## cubic ZrBaO3, under biaxial strain of +2% in the (110) plane
GGA-PBEsol results
remark: without LO-TO splitting
ω_max(Γ): 489 cm-1
experiment: unstrained ZrBaO3 (cubic perovskite, Pm-3m): highest zone-centre phonon = 516 cm⁻¹ (single crystal, infrared reflectivity with Kramers-Kronig analysis)

## YScN2 in C2/m, no. 12
GGA-PBE results
mass density: 5.111 g/cm^3
mean nearest-neighbour distance: 2.314 angstrom
cell length a: 14.59 angstrom
unit-cell parameter b: 3.329 angstrom
c-axis length: 6.673 angstrom
angle β between the conventional lattice vectors a and c: 103.2 deg

## In3GaSe4 in P3m1, -1% uniaxial strain along [0001]
PBE+D3(BJ) results
remark: doubtful: the gap is so narrow that the bands may be inverted
hole effective mass m_h* harmonically averaged over directions: 0.094 m_e

## CoNiSi4 in R-3m, +0.5% uniaxial strain along [1-100]
GGA-PBEsol results
c-axis length: 37.02 angstrom
mass density: 5.015 g/cm^3
mean nearest-neighbour distance: 2.281 angstrom
shortest Ni–X distance (X in the first shell): 2.301 angstrom
distance from Ni to its farthest first-shell neighbor: 2.391 angstrom
⟨ε_⊥⟩: -0.142 %

## NbLaO4 in P-4m2, no. 115
HSE06 hybrid DFT results
computed direct band gap: 3.280 eV
experiment: NbLaO4 (C2/c): optical gap = 4.35 eV (from a fit that allows for excitons, at an unstated temperature, by diffuse reflectance, on a powder)

## Zn3AgSbO6 in R-3c, no. 167
MACE-MPA-0 (machine-learned potential) results
E_form: -1.21 eV atom⁻¹

## Cr4InAuS8 in F-43m, no. 216, nonmagnetic calculation
r2SCAN meta-GGA results
remark: doubtful: it includes the strain energy of another functional's geometry
energy referenced to the state obtained from a ferromagnetic (FM) initial guess: 1409 meV per Cr atom

## ordered Mg0.5Cd0.25Zn0.25O in P4/mmm, no. 123, under biaxial strain of +2% in the (110) plane
MACE-MPA-0 (machine-learned potential) results
lowest zone-center optical phonon frequency (negative if imaginary): 66.29 cm-1

## MgScGaO4 in R3m, +3% biaxial strain in the (0001) plane, other dimensions held
GGA-PBEsol results
hole effective mass m_h* harmonically averaged over directions: 1.492 m_e
strain energy E_s: 22.61 meV atom⁻¹
average in-plane stress (σ_xx + σ_yy)/2 (tensile > 0): 10.27 GPa

## TaNbW2Se8 in P-6m2
r²SCAN+rVV10 results
average DOS within approximately ±0.4 eV of the Fermi level: 0.360 states/eV per atom

## Al7Ru2Nb3 in Fmmm, no. 69
GGA-PBEsol results
average DOS within approximately ±0.4 eV of the Fermi level: 0.693 states/eV per atom

## ordered Ge0.5Si0.5O2 in P21/c, no. 14, ε = +1% along [100], all other strain components zero
DFT-LDA results
computed direct band gap: 2.622 eV

## chalcopyrite CdGeP2 in I-42d, -1.5% uniaxial strain along [100]
HSE06@PBE results
computed electronic band gap: 1.60 eV
experiment: unstrained CdGeP2 (chalcopyrite, I-42d): band gap = 1.8 eV (298 K)

## VRuO4 in Cmmm, no. 65, under biaxial strain of -1.5% in the (001) plane
PET-OMAD-S (machine-learned potential) results
strain energy E_s: 7.151 meV atom⁻¹
average in-plane stress (σ_xx + σ_yy)/2 (tensile > 0): -7.688 GPa

## FeCuOTe in P4/nmm, no. 129, under biaxial strain of +1.2% in the (001) plane
rev-vdW-DF2 results
relative change in the (001) interplanar spacing: -0.660 %

## cubic SrTiO3 in Pm-3m, +0.8% uniaxial strain along [111]
GGA-PBE results
strain energy E_s: 0.544 meV atom⁻¹
applied uniaxial stress (σ > 0 for tension): 2.133 GPa

## Cd4CF4 in I4/mmm, no. 139
r2SCAN meta-GGA results
hole effective mass m_h* harmonically averaged over directions: 1.751 m_e

## ordered LiTa0.5Nb0.5O3 in R3, no. 146, under +3.38% shear between [11-20] and [0001]
GGA-PBEsol results
strain energy E_s: 2.935 meV atom⁻¹
shear component of the stress tensor: 2.663 GPa

## RuZrSr2O6 in I4/m, no. 87, under 1.5 GPa
GGA-PBEsol results
magnetic moment per atom: 0.20 Bohr magnetons per atom

## RhRu4 in I4/mmm, no. 139
PET-OMat-S (machine-learned potential) results
mean atomic volume: 13.9 Å^3/atom

## KFeSe2 in C2/c, +1% biaxial strain in the (001) plane
r2SCAN meta-GGA results
magnetic moment per atom: 0.00 Bohr magnetons per atom

## ordered Sn0.25Ge0.5Si0.25 in Cm, no. 8, Cm configuration, 62% heteroatomic pairs
PET-MAD-S 1.6 (machine-learned potential) results
mean atomic volume: 25.0 Å^3/atom

## WZrC2 in P-6m2, no. 187
PET-OMat-S (machine-learned potential) results
elastic constant C44: 73.79 GPa
isotropic Poisson ratio (VRH): 0.293
v_L (polycrystal): 6.395 km/s
isotropic aggregate V_S: 3.458 km/s
θ_D from elastic constants: 503.9 K

## ordered Ge0.5Sn0.5Si2N4 in P1, no. 1, ε = +2.4% along [100], all other strain components zero
vdW-DF-C09 results
computed direct band gap: 2.865 eV